Benchmark for KOH·4H2O (P21/c)

### Volume
| source | value | notes |
|---|---|---|
| r2SCAN+rVV10 | 8.74 Å³/atom | calculated |
| expt. | 9.34 Å³/atom | diffraction |